We ran r2SCAN meta-GGA on rocksalt CeTe and found that its volume is 33.5 Å³ per atom. Experiment gives it a volume of 31.95 Å³/atom (diffraction).
When magnesium ruthenium hydride (Mg2RuH6) (Fm-3m) is calculated with r2SCAN meta-GGA, the electronic permittivity by r2SCAN is 4.81.
When barium tin phosphide (BaSn2P2) (R-3m) is calculated with HSE06 hybrid DFT, the assured density-of-states mass of the holes in HSE06 is 0.28 mₑ.
When Ga5As3S3 (Cm) is calculated with r2SCAN+rVV10, the bulk modulus is 55 GPa.
When Co4Zr3Ge2Si2 (Immm) (gap: HSE06) is calculated with Meep, on PBEsol, the mask's difference in best focus between two pitches is 6.1 nm and the contrast of the mask's dense lines is 94.5 %.
When titanium tungsten oxide (TiW2O8) (C2/c) is calculated with r2SCAN+rVV10, the bulk modulus is 136 GPa.
We ran an optimally tuned hybrid with spin-orbit coupling on orthorhombic ZrCaO3 (Pnma) and found that its calculated band gap is 6.37 eV.
When zirconium nitride (Zr6N) (P-31m) is calculated with r2SCAN meta-GGA, the energy of formation is -0.58 eV per atom.